A (110) film of Zr2PtCu (about 9 Å thick) was studied in DFT-PBE, where its theoretical band gap equals 0.00 eV.
Within HSE06@PBE, the (111) surface plane of α-lithium oxide (5.3 Å film) is found to have a theoretical band gap of 4.24 eV. In experiments on bulk Li2O (Fm-3m), the band gap is 8.0 eV (single crystal).
Within HSE03, chalcopyrite silver aluminum sulfide is found to have a theoretical band gap of 2.88 eV. In the lab, AgAlS2 (I-42d) shows a band gap of 3.19 eV (single crystal, 300 K, thermoreflectance).
SrNi2As2 (space group I4/mmm) was studied in DFT-PBE, where its theoretical band gap equals 0.00 eV. Experimentally, it has a band gap of 0 eV (a metal, no gap).
Within HSE06@PBE, MgSiO3 (space group C2/m) is found to have a theoretical band gap of 6.33 eV. Measurements on MgSiO3 (enstatite, Pbca) find a band gap of 8.8 eV (300 K, normal-incidence specular reflectance).
Within DFT-r2SCAN, AlB3GaN2P3 (space group Cm) is found to have a theoretical band gap of 0.00 eV.
A two-dimensional structure of orthorhombic germanium monosulfide (space group Pnma) (3 layers) was studied in PBE0@PBE, where its theoretical band gap equals 2.60 eV. Experiment gives GeS (Pnma) a band gap of 1.6 eV (nanostructure, 60 layers, absorption edge).
The (010) surface plane of beta-NaFeO2-type magnesium silicon nitride (6.5 Å film) was studied in PBE0@PBE, where its theoretical band gap equals 4.68 eV. When bulk MgSiN2 (wurtzite-type superstructure, orthorhombic, Pna21) is measured, the band gap is 5.6 eV (powder, X-ray absorption and emission spectroscopy).
Within HSEsol, a two-dimensional structure of NbReS8W2 is found to have a theoretical band gap of 2.34 eV.
wurtzite gallium phosphide was studied in HSE06@PBE, where its theoretical band gap equals 2.02 eV. In the lab, GaP (P63mc) shows a band gap of 2.19 eV (nanostructure, film, 10 K, photoluminescence excitation).
Na3LiH8N4 (space group C2) was studied in HSE06@PBE, where its theoretical band gap equals 3.49 eV.
Within PBE0@PBE, the (10-10) surface plane of Al2B3GaN3P3 (space group P31m) (14.3 Å film) is found to have a theoretical band gap of 2.80 eV.
Within DFT-r2SCAN, LiC (space group Immm) is found to have a theoretical band gap of 3.69 eV.
The (110) surface of zinc-blende AlP (space group F-43m) (9.7 Å film) was studied in rSCAN, where its theoretical band gap equals 1.30 eV. As measured, bulk AlP (F-43m) has a band gap of 2.5 eV (0 K).
The (10-10) surface of WAl5 (space group P6322) (12.6 Å film) was studied in revPBE, where its theoretical band gap equals 0.00 eV.
Within DFT (LDA), the (100) surface plane of CrAs (chromium arsenide) (space group Pnma) (8.4 Å film) is found to have a theoretical band gap of 0.00 eV. In the lab, bulk CrAs (Pnma) shows a band gap of 0 eV (a metal, no gap).